Simulation summary

crystal & space group & system & functional & remark & result & experiment \\
\hline
LaRh2Ge2 & I4/mmm & at 8 GPa & LDA & - & density of states within about 0.2 eV of the Fermi level 0.518 states/eV per atom & - \\
trigonal Cd₂BiAsS₆ & P312 & - & PET-MAD-S 1.6 (machine-learned potential) & - & energy relative to the P-31m order with 67% unlike pairs -8.737 meV/atom & - \\
2H-SiC & P63mc & -0.5% biaxial strain in the (0001) plane & PBE0@PBE & - & calculated band gap 3.8 eV & unstrained SiC (2H, P63mc): band gap = 3.33 eV (indirect, exciton gap) \\
orthorhombic ordered W₀.₇₅Mo₀.₂₅Se₂ & Pmm2 & - & PBE & doubtful & mean electron effective mass 0.77 m_e & - \\
orthorhombic BaCl₂ & Pnma & - & HSE06 & - & calculated smallest direct gap 6.350 eV & - \\
cubic NiO & Fm-3m & -3% (110) biaxial strain & WC & - & density of states within about 0.2 eV of the Fermi level 0.686 states/eV per atom; mean Fermi velocity 3.242 10⁵ m/s; spin polarisation near the Fermi level -5.20 %; largest spin moment on one atom 1.314 μB & unstrained NiO (rhombohedrally distorted rocksalt, antiferromagnetic, Fm-3m): ordered moment = 1.9 μB (for Ni, 7.7 K, neutron powder diffraction) \\
Sb₂S₃ & - & 2D slab & PBEsol & - & calculated band gap 0.6 eV & - \\
orthorhombic Sr₂ZrRuO₆ & Pmm2 & - & PBEsol & doubtful: the run may have ended in a false, metastable or unconverged electronic or spin state & density of states within about 0.2 eV of the Fermi level 0.518 states/eV per atom; largest spin moment on one atom 0.001 μB & - \\
tetragonal La₂YAl₃O₉ & P4/mmm & - & LAK & doubtful & hole mass (harmonic mean over directions) 1.412 m_e & - \\
hexagonal PbTe & P6₃/mmc & - & PBEsol & - & density 6.699 g/cm³; mean distance to the nearest neighbour 3.137 Å; lattice constant a 5.433 Å; lattice constant c 6.492 Å; mean distance from the Pb site to its 4 nearest neighbours 3.164 Å & PbTe (cubic, Fm-3m): density = 8219 kg/m³ (300 K) \\
rhombohedral RuCo₃Si₈ & R-3m & - & SevenNet-0 (machine-learned potential) & - & bulk modulus 162 GPa & - \\
trigonal ordered AgGaS₀.₅Se₁.₅ & P3m1 & in the In₂Ga₂SSe₃ lattice & PBE+D3(BJ) & - & lowest optical phonon at the zone centre (negative if imaginary) -57.39 cm⁻¹ & - \\
ZrSnS₂Se₂ & - & 2D slab & PBEsol & - & formation energy -0.9 eV/atom & - \\
cubic Co₃RhAl₄ & Im-3m & - & PET-OMAD-S (machine-learned potential) & - & volume 12 Å³/atom & - \\
tetragonal BaAl₄ & I4/mmm & -1.5% (100) biaxial strain & PBEsol & - & density of states within about 0.2 eV of the Fermi level 0.272 states/eV per atom & - \\
monoclinic Ir₃AgCu₄Al₈ & Cm & -0.5% (100) biaxial strain & PBE & - & longest distance from Al to its first shell of neighbours 3.174 Å; strain normal to the (100) plane 0.417 % & - \\